Simulation summary

4H-silicon carbide, Al_{Si} defect (site 2 of 2), on 1 of 16 sublattice sites by PBEsol => lattice constant a 3.086 Å, lattice constant c 10.14 Å, mean distance from the doped site to its 4 nearest neighbours 1.976 Å, change in volume per atom 1.015 %
A15 V3Sn by r²SCAN => lattice constant a 4.939 Å [experimental value: a = 4.96 Å (X-ray diffraction)]
SiGe (space group P-6m2), Al substituting for Si, under +0.8% of biaxial strain in the (0001) plane, 2.78% Al by r²SCAN => lattice constant a 3.938 Å, lattice constant c 6.454 Å, mean distance from the doped site to its 4 nearest neighbours 2.446 Å, change in volume per atom 0.186 %
HfZrTi2N4 (space group P-1, No. 2), Bi_{Ti} defect, on 1 of 8 sublattice sites by r²SCAN => lattice constant a 3.174 Å, lattice constant b 5.455 Å, lattice constant c 5.495 Å, mean distance from the doped site to its 6 nearest neighbours 2.355 Å, change in volume per atom 4.649 %